Calculated properties

GFN1-xTB (tight binding) run on InAl2P3 in I-4m2 finished: atomic volume = 23 Å^3/atom
PET-OMAD-S (machine-learned potential) run on Sr3Li in Fm-3m finished: atomic volume = 45 Å^3/atom
PBE+D3(BJ) run on Ga4TeSeS2 in P3m1 finished: atomic volume = 24 Å^3/atom
DFT-r2SCAN run on SnGeSiN4 in P21/m finished: atomic volume = 13 Å^3/atom
PW91 run on bcc Ta finished: atomic volume = 18 Å^3/atom [measured: volume = 18.06 Å³/atom (diffraction)]
MACE-MPA-0+D3(BJ) (machine-learned potential) run on Cs2H4AsPO8 in Pm finished: atomic volume = 15 Å^3/atom
DFT-r2SCAN run on WMoSi4 in P4/mmm finished: atomic volume = 13 Å^3/atom
PET-OMAD-S (machine-learned potential) run on Al4C2Si in R-3m finished: atomic volume = 14 Å^3/atom